Simulation summary

In the lab, CoAl (Pm-3m) at ambient pressure shows a band gap of 0 eV (metallic, no gap). When B2 CoAl (space group Pm-3m) (at 2.5 GPa) is calculated with DFT (r2SCAN), the calculated bandgap energy is 0.00 eV.
When In2S3 (space group R-3c) (+1.6% biaxial strain in the (0001) plane) is calculated with BLYP, the strain energy is 4.572 meV per atom and the mean in-plane stress σ∥ (positive = tensile) is 1.799 GPa.
We ran DFT (PBE) on Ba2ZrTiO6 (space group P4/mmm) (+2% [110] uniaxial strain, lateral dimensions fixed) and found that its strain energy is 4.524 meV per atom and its stress along the uniaxial loading direction (positive for tension) is 5.339 GPa.
When TaSi5C6 (space group P3m1) (-0.8% (11-20) biaxial strain) is calculated with DFT (r2SCAN), the lattice strain Δd/d0 of the (11-20) planes is 0.323 %.
When Re2AgGa (space group P4/mmm) (at p = 4 GPa) is calculated with DFT (r2SCAN), the relative change in volume ΔV/V0 is -1.757 %.
Experimentally, B13N2 (R-3m) at ambient pressure has a volume of 7.00 Å³/atom (297 K, diffraction). When rhombohedral B13N2 (at p = 16 GPa) is calculated with PET-MAD-S 1.6 (machine-learned potential), the mean atomic volume is 6.7 Å³ per atom.
We ran PBE+D3 on Cd4Hg2SSe5 (space group P3m1) (+0.8% (11-20) biaxial strain) and found that its mean atomic volume is 28.8 Å³ per atom.
When Mg3Zn2S3Se2 (space group Cm) is calculated with DFT (r2SCAN), the formation energy from the elements is -1.30 eV atom⁻¹.
We ran vdW-DF-cx on α-PbO2-type MgH2 (-2% (001) biaxial strain) and found that its conduction-band effective mass is 0.52 m_e.
When CoAuCu2Sn4 (space group P2/m) (-3% biaxial strain in (001), no Poisson relaxation) is calculated with SCAN, the DOS within ~0.2 eV of EF is 0.409 states/eV per atom.
When CuH2OCl (space group Cmcm) is calculated with hybrid DFT (HSE06), the calculated bandgap energy is 2.86 eV.
When Ca3TaO4 (space group Pm-3m) is calculated with DFT (r2SCAN), the longitudinal sound velocity vl (polycrystalline) is 6.657 km/s, the aggregate shear-wave velocity VS is 3.796 km/s and the Debye temperature from elastic wave velocities is 540.5 K.
We ran DFT (PBE) on TiNiGeSi (space group Pm) (+3% [100] uniaxial strain, lateral dimensions fixed) and found that its DOS within ~0.2 eV of EF is 0.630 states/eV per atom, its strain energy is 9.222 meV per atom and its stress along the uniaxial loading direction (positive for tension) is 6.493 GPa.
When a 2D sheet of Bi2Br3I3 (uniaxially strained in-plane by +2.4%, normal to a shortest lattice vector) is calculated with PW91 (remark: doubtful), the ionisation energy is 6.82 eV.
When PbZrO2Se (space group P4/mmm) is calculated with DFT (PBEsol), the conduction-band effective mass is 0.12 m_e.
When SnSi5 (space group P3m1) is calculated with DFT (PBEsol), the ρ is 3.233 g/cm^3, the average nearest-neighbor distance is 2.384 angstrom, the lattice parameter along the a axis is 3.966 angstrom, the c-axis length is 9.769 angstrom and the ⟨dNN⟩ (Sn site, 4-fold coordination) is 2.527 angstrom.
When Pd4In5Ga3 (space group P-43m) is calculated with DFT-LDA (remark: doubtful), the DOS within ~0.4 eV of EF is 0.350 states/eV per atom.
When La3Ga2Al2Cl (space group Cm) is calculated with MACE-MPA-0 (machine-learned potential), the mean atomic volume is 24.8 Å³ per atom.
When IrPtGeSi (space group Pm) is calculated with PET-OMAD-S (machine-learned potential), the Voigt–Reuss–Hill shear modulus is 73.26 GPa, the Hill-averaged Young's modulus is 194.1 GPa, the νH is 0.325, the longitudinal sound velocity vl (polycrystalline) is 4.590 km/s, the aggregate shear-wave velocity VS is 2.338 km/s and the Debye temperature from elastic wave velocities is 315.4 K.
We ran DFT (PBEsol) on SnCSi (space group Cm) and found that its formation energy from the elements is 0.51 eV atom⁻¹.
When GaAl2As3 (space group I-4m2) is calculated with PBE+D3(BJ), the conduction-band effective mass is 0.09 m_e.
We ran PET-MAD-S 1.6 (machine-learned potential) on PdCuSn8 (space group C222) and found that its softest optical mode frequency at q = 0 (negative if unstable) is 30.89 cm⁻¹.
We ran DFT (PBE) on TaW (space group Cmm2) and found that its DOS within ~0.2 eV of EF is 0.724 states/eV per atom.
When PtCuGe2 (space group Pnnm) is calculated with DFT (PBEsol), the formation energy from the elements is -0.26 eV atom⁻¹.
We ran PET-OMat-S (machine-learned potential) on Sn4GeSeTe4 (space group R3m) (at p = 4.5 GPa) and found that its mean atomic volume is 28.0 Å³ per atom.
When AgAlSTe (space group R3m) is calculated with SevenNet-l3i5 (machine-learned potential), the stiffness matrix element C11 is 84.94 GPa, the stiffness matrix element C12 is 61.01 GPa, the stiffness matrix element C13 is 48.27 GPa, the stiffness matrix element C33 is 88.43 GPa and the stiffness matrix element C44 is -19.86 GPa.
We ran PBE+D3(BJ) on MoReTe4 (space group P-3m1) and found that its mean atomic volume is 24.0 Å³ per atom.
When WVSe2Te2 (space group P3m1) is calculated with DFT (PBEsol), the net spin moment is 0.13 μ_B/atom.
When Pd2FeNiO4 (space group C2/m) is calculated with DFT (r2SCAN), the DOS within ~0.2 eV of EF is 0.471 states/eV per atom, the spin polarisation near the Fermi level is 46.95 % and the maximum spin magnetic moment on a single atom is 3.564 Bohr magnetons.
We ran HSE03 on Cu2InGaSe4 (space group I-4) and found that its calculated bandgap energy is 0.88 eV.
When CdGa2O4 (space group R3m) (+1.5% shear strain between [1-100] and [0001]) is calculated with DFT (PBEsol), the conduction-band effective mass is 0.21 m_e.
We ran RPBE on HgBa2CoO4 (space group P4/mmm) and found that its DOS within ~0.2 eV of EF is 0.325 states/eV per atom, its spin polarisation near the Fermi level is -55.50 % and its maximum spin magnetic moment on a single atom is 1.690 Bohr magnetons.